HSE06+D3 run on alpha-nitrogen (Pa-3), under 2 GPa pressure (remark: doubtful: the pseudopotential, basis or grid may have caused an error) finished: calculated direct gap Eg,dir = 9.202 eV; vs experimental value: N2 (Pa-3): optical gap 8.5 eV (film, 6 K, VUV absorption)
HSE12s run on tetragonal CuAuSn (I4/mmm), ε_biax = +1% in the (001) plane finished: calculated bandgap = 0.00 eV
rev-vdW-DF2 run on trigonal Re4Se5Te3 (P3m1) (remark: doubtful: it relaxed to a cell whose proportions differ from the given one's by over 8%) finished: cell volume per atom = 21.7 Å³ per atom
PET-OMat-S (machine-learned potential) run on hexagonal Hf2ReCo3 (P63/mmc) (remark: without LO-TO splitting) finished: highest phonon wavenumber at q = 0 (without LO–TO splitting) = 294 cm-1
rVV10 run on triclinic C24H18N6 (P-1), under 1.5 GPa pressure (remark: doubtful: the cell isn't fully relaxed) finished: cell volume per atom = 8.9 Å³ per atom; vs experimental value: C24H18N6 (P-1) at ambient pressure: volume 10.20 Å³/atom (298 K, diffraction)
PBEsol+D3(BJ) run on monoclinic C7H8Se (P21) (remark: doubtful) finished: me* = 1.81 m_e
DFT-r2SCAN run on orthorhombic Ti2NbN3 (Immm), ε_biax = -1% in the (010) plane finished: d_max from N to its first coordination shell = 2.182 Å, out-of-plane strain ε⊥ for the (010) orientation = 0.394 %
DFT (LDA) run on PtNi2Ge4 (R-3m), +2.4% biaxial strain in the (0001) plane, other dimensions held finished: electronic density of states near the Fermi level (within about 0.2 eV) = 0.348 states/eV per atom, total energy per atom referenced to zero strain = 17.17 meV/atom, average of the two in-plane principal stresses (tension taken as positive) = 7.281 GPa
Stillinger-Weber (force field) run on trigonal Cd3Hg2ZnS6 (P3m1) finished: cell volume per atom = 24.0 Å³ per atom
GFN1-xTB (tight binding) run on monoclinic Zr2S3 (C2/m), under uniaxial strain of -2.25% in the [100] direction finished: electronic density of states near the Fermi level (within about 0.2 eV) = 2.682 states/eV per atom, total energy per atom referenced to zero strain = 1.880 meV/atom, uniaxial stress (+ tensile, − compressive) = -1.308 GPa
DD-RSH-CAM run on monoclinic C7H4Br2O (P21/m) finished: calculated direct gap Eg,dir = 4.368 eV
DFT-r2SCAN run on tetragonal FePt2Ga (I4/mmm) (remark: doubtful: it includes the strain energy of another functional's geometry) finished: formation energy = -0.47 eV/atom